Calculated properties

When orthorhombic intermetallic Mo2Cu3Ag3 (Amm2) is calculated with DFT (PBEsol), the lowest optical-branch frequency at the BZ center (negative for an imaginary mode) is 33.25 cm⁻¹.
We ran PET-OMAD-S (machine-learned potential) on Ti4N3 (Cmmm) and found that its lowest optical-branch frequency at the BZ center (negative for an imaginary mode) is 226.3 cm⁻¹.
When Pb3O4 (Pbam) is calculated with M06-SX, the calculated energy gap is 2.1 eV. Experiment gives Pb3O4 (P42/mbc) a band gap of 2.1 eV (powder, optical).
We ran r2SCAN meta-GGA on MgZr2Rh (P4mm) and found that its density of states N(E) averaged over approximately E_F ± 0.2 eV is 0.464 states/eV per atom and its mean Fermi velocity ⟨v_F⟩ is 4.213 10⁵ m/s.
We ran PET-OMAD-S (machine-learned potential) on orthorhombic strontium copper oxide Sr2CuO3 (Immm) ((010) in-plane biaxial strain of +2%, no out-of-plane cell relaxation) and found that its elastic strain energy is 8.075 meV/atom and its mean in-plane normal stress in the tension-positive convention is 4.296 GPa.
When tetragonal intermetallic Ag2ZnSn (I-4m2) is calculated with HSE03, the calculated energy gap is 0.0 eV.
We ran DFT (PBEsol) on MoSi2-type ZnTi2 (I4/mmm) and found that its formation energy is -0.2 eV/atom.
We ran TM on L12 Ir3Ta (Pm-3m) and found that its volume per atom is 15 Å^3/atom. When it is measured, the volume is 14.67 Å³/atom (diffraction).
When trigonal beryllium telluride BeTe (P-3m1) is calculated with PET-OMAD-S+D3(BJ) (machine-learned potential), the lattice thermal conductivity (κ_xx + κ_yy + κ_zz)/3 at 300 K is 19.16 W/mK, the basal-plane (⊥ c) lattice thermal conductivity at T = 300 K is 27.23 W/mK, the c-axis phonon thermal conductivity κ_ph at T = 300 K is 3.014 W/mK and the orientation-averaged phonon thermal conductivity at 300 K for isotopically pure material is 20.86 W/mK.
We ran r2SCAN meta-GGA on rhombohedral La6TeS12 (R-3) and found that its volume per atom is 27 Å^3/atom.
When B2 RhAl (Pm-3m) (+1% biaxial strain in the (111) plane) is calculated with PET-OMat-S (machine-learned potential) (remark: without LO-TO splitting), the highest Γ-point phonon frequency is 281 cm⁻¹.
We ran SCAN+rVV10 on cubic aluminum indium antimonide Al3InSb4 (P-43m) and found that its volume per atom is 30 Å^3/atom.
When tetragonal lithium silver iodide LiAg3I4 (I-42m) is calculated with r2SCAN meta-GGA (remark: without LO-TO splitting), the highest Γ-point phonon frequency is 271 cm⁻¹.
We ran HSE06 hybrid DFT on tetragonal In2La4CaSrN2 (I4/mmm) and found that its v_t (polycrystal) is 2.796 km/s and its elastic-constant Debye temperature T_D is 307.0 K.
When rhombohedral Zn2Be3SeTe4 (R3m) is calculated with PET-OMAD-S (machine-learned potential), the volume per atom is 23 Å^3/atom.
When δ′-NbN (P6_3/mmc) is calculated with DFT-LDA, the density of states N(E) averaged over approximately E_F ± 0.2 eV is 0.202 states/eV per atom and the mean Fermi velocity ⟨v_F⟩ is 4.862 10⁵ m/s.
We ran DFT-LDA on orthorhombic intermetallic V3Ag (Cmmm) and found that its volume per atom is 13 Å^3/atom.
We ran r2SCAN meta-GGA on trigonal V2TaSiC4 (P3m1) and found that its density of states N(E) averaged over approximately E_F ± 0.2 eV is 0.582 states/eV per atom.
We ran BLYP on Hf3WO8 (Immm) (on the lattice of Ir3WO8) and found that its density of states N(E) averaged over approximately E_F ± 0.4 eV is 0.468 states/eV per atom.
We ran PBEsol+DMFT on tetragonal TiHfCN (I4_1md) and found that its maximum dynamically screened moment of a d shell in the paramagnetic state is 0.070 Bohr magnetons, its maximum instantaneous local moment of a d shell is 1.480 Bohr magnetons and its ratio of the quasiparticle effective mass to the band mass is 1.101.
We ran DFT (PBEsol) on tetragonal lanthanum lutetium hydride LaLuH4 (P4/nmm) (superlattice with 2/2 periodicity) and found that its electron-phonon resistivity at 300 K is 17 micro-ohm cm.
We ran HSE06 hybrid DFT on tetragonal Li2KPS4 (I-42m) (same cell size and shape as KLi2AsS4) and found that its lowest optical-branch frequency at the BZ center (negative for an imaginary mode) is 87.17 cm⁻¹.
We ran r2SCAN+SOC on orthorhombic tantalum aluminum silicide TaAlSi (Fdd2) and found that its density of states N(E) averaged over approximately E_F ± 0.2 eV is 0.278 states/eV per atom.
We ran r2SCAN+D3(BJ)-ATM on monoclinic GaAlInSc2N5 (Cm) and found that its ⟨ε_∞⟩ is 7.566 and its n_avg (long-wavelength limit, mean over directions) is 2.751.